First-principles data

Calculations on scheelite strontium tungsten oxide with r2SCAN0 (remark: the highest polar mode's) yield an ω$_{TO}$(Γ) of 832 1/cm.
Calculations on Pd2Al [Pnma] with BEEF-vdW, with its ensemble's spread yield a heat of formation of -0.79 eV/atom.
Calculations on B6 Na3 O13 V1 [P2$_1$2$_1$2$_1$] (on the r2SCAN structure) with DD-r2SCANH yield a computed smallest valence-to-conduction band separation at the same k-point of 7.49 eV.
With optB88-vdW, we obtain for GdVO4 [I41/amd] (remark: in its own antiferromagnetic order) a net spin moment of 0.00 μB/atom.
With rVV10, we obtain for K3B6O10Br [R3m] a heat of formation of -2.46 eV/atom.
Calculations on rock-salt barium monosulfide [Fm$\bar{3}$m] with RPBE yield a cell parameter a of 6.513 angstrom. When it is measured, a = 6.387 Å (rocksalt, literature experiment).
Calculations on lanthanum oxide bromide [P4/nmm] with HSEsol yield a cell parameter a of 4.106 angstrom and a lattice constant c of 7.395 angstrom. When it is measured, a = 4.14, c = 7.36 Å (PbFCl type).
With CAM-B3LYP, we obtain for cotunnite-type plumbous bromide (on the r2SCAN+rVV10 structure) a computed smallest valence-to-conduction band separation at the same k-point of 6.88 eV. When PbBr2 (Pnma) is measured, the optical gap is 3.97 eV (8 K, polarized reflectance).
With HSE06+D3, we obtain for dicesium chromate [Pnma] a heat of formation of -1.94 eV/atom. In experiments on Cs2CrO4 (Pnma), the formation enthalpy is -1429 kJ/mol, or -2.116 eV/atom (orthorhombic).
With MS2, we obtain for rhodochrosite (MnCO3) [R-3c] a computed bandgap energy of 3.17 eV.
Calculations on bromargyrite (silver monobromide) with vdW-DF2 yield a cell parameter a of 6.040 angstrom. Measurements on it find a = 5.77 Å (sodium chloride structure, 298 K).
Calculations on TiS3 [P21/m] with r2SCAN (remark: without LO-TO splitting) yield a maximum zone-center phonon frequency (no LO-TO splitting) of 573 1/cm. When it is measured, the highest zone-centre phonon is 556 cm⁻¹ (monoclinic, 300 K, Raman spectroscopy).
With PBE, we obtain for Ag7 P3 Pb1 S12 [P2$_1$/c] (remark: it relaxed far from the starting structure) a cell parameter a of 11.002 angstrom, a unit-cell edge length b of 10.140 angstrom and a lattice constant c of 21.757 angstrom.
With revTPSS, we obtain for TlSe-type thallium indium selenide an incompressibility of 28 GPa.
Calculations on Cs1 Er1 Te3 Zn1 [Cmcm] with vdW-DF-cx yield a volume of 34.5 Å3/atom. Measurements on it find a volume of 35.01 Å³/atom (153 K, diffraction).
Calculations on sinoite (disilicon dinitride oxide) with HSE06+D3 yield a computed smallest valence-to-conduction band separation at the same k-point of 6.78 eV.
Calculations on m-hafnium(IV) oxide with B3LYP yield a cell parameter a of 5.175 angstrom, a unit-cell edge length b of 5.196 angstrom, a lattice constant c of 5.366 angstrom and a unit-cell angle β of 99.54 °. In the lab, it shows a = 5.116, b = 5.172, c = 5.295 Å (on the paper's own axes).
Calculations on orthoferrite YbFO [Pnma] with PBE0 yield an Yb spin moment of 0.99 μ_B and a Fe spin moment of 3.98 μ_B.
With rev-vdW-DF2, we obtain for spinel manganous ferrite [Fd$\bar{3}$m] a net spin moment of 0.71 μB/atom. In experiments on it, the saturation moment per atom is 0.657 μB (spinel, approximate).
Calculations on orthorhombic calcium metastannate with PBE0 yield an incompressibility of 168 GPa. Measurements on CaSnO3 (Pnma) find a bulk modulus of 163 GPa (GdFeO3-type perovskite, isothermal, from high-pressure compression).
Calculations on antifluorite sodium monoxide with B3LYP yield a computed smallest valence-to-conduction band separation at the same k-point of 3.86 eV.
With HISS, we obtain for chalcopyrite copper aluminium ditelluride (on the r2SCAN+rVV10 structure) a computed smallest valence-to-conduction band separation at the same k-point of 2.58 eV. In the lab, it shows a band gap of 2.06 eV.
With r2SCAN-L, we obtain for CoS2 [Pa-3] a heat of formation of -0.46 eV/atom. Measurements on it find a formation enthalpy of -140.2 kJ/mol, or -0.4844 eV/atom (cattierite, 298 K).
With rVV10, we obtain for Al4 Ba1 Se7 [Pc] a computed smallest valence-to-conduction band separation at the same k-point of 2.27 eV.